Simulation summary

monoclinic WO2 by BLYP → lattice constant a 5.669 Å, b 4.974 Å, cell length c 5.761 Å, β 120.53 degrees [measured: a = 4.86, c = 2.77 Å (distorted rutile, rutile-type subcell of distorted form, on the paper's own axes)]
rhombohedral copper chromium oxide CuCrO2 in R-3m by optB86b-vdW → lattice constant a 2.931 Å, cell length c 17.351 Å [measured: a = 2.973, c = 17.086 Å (delafossite 3R, ceramic, 300 K, hexagonal setting, powder XRD)]